At the PBEsol level, trigonal Li3TbBi2 (P-3m1) shows a formation enthalpy of -0.72 eV/atom. According to r2SCAN, monoclinic KNa2SbSe3S (Cm) (remark: without LO-TO splitting) has an ω_max(Γ) of 370 cm^-1. At the r2SCAN+D3(BJ) level, FeNO2F6 (Cmmm) (at 6 GPa) shows a total magnetic moment per atom of 0.30 μ_B/atom. According to PBEsol, cubic Cr2MoCo (Fm-3m) (remark: doubtful) has a density of states N(E) averaged over approximately EF ± 0.4 eV of 1.105 states/eV per atom, a spin polarisation near the Fermi level of 45.00 %, a Voigt–Reuss–Hill shear modulus of 108.8 GPa, an isotropic Young's modulus in the Voigt–Reuss–Hill (VRH) scheme of 285.6 GPa, a maximum zone-centre vibrational frequency of the computational cell of 269.9 cm^-1 and a ν_VRH of 0.312. At the MS2 level, cubic TaIrSn (F-43m) shows a computed minimum direct energy gap of 1.580 eV. In the lab, TaIrSn (F-43m) shows a smallest direct gap of 2.4 eV (powder, diffuse reflectance). According to r2SCAN+rVV10, PdSeO3 (P21/m) (-2.4% biaxial strain in the (001) plane) has a V/N of 14.7 Å³ per atom. Measurements on unstrained PdSeO3 (P21/m) find a volume of 15.14 Å³/atom (193 K, diffraction). At the LDA level, cubic LiNbRhTl (F-43m) shows a computed minimum direct energy gap of 0.964 eV. At the HSE06 level, CaAu2 (Imma) shows a computed VBM–CBM gap of 0.00 eV. According to r2SCAN, orthorhombic BaCaMgTe3 (Cmcm) (-3% (100) biaxial strain) has a maximum distance from Ba to its first-shell neighbors of 3.574 Å and an ε⊥ (normal to the (100) plane) of 1.942 %. According to HISS, hexagonal Mg3In (P6_3/mmc) has a density of states N(E) averaged over approximately EF ± 0.2 eV of 0.382 states/eV per atom. At the PBEsol level, B19′ NiTi (+2% uniaxial deformation along [100], cell otherwise fixed) shows a lowest zone-center optical phonon frequency (negative if imaginary) of 152.4 cm^-1. According to optB88-vdW, tetragonal ordered Hg0.25Mg0.75O (P-4m2) has a lowest zone-center optical phonon frequency (negative if imaginary) of 32.23 cm^-1.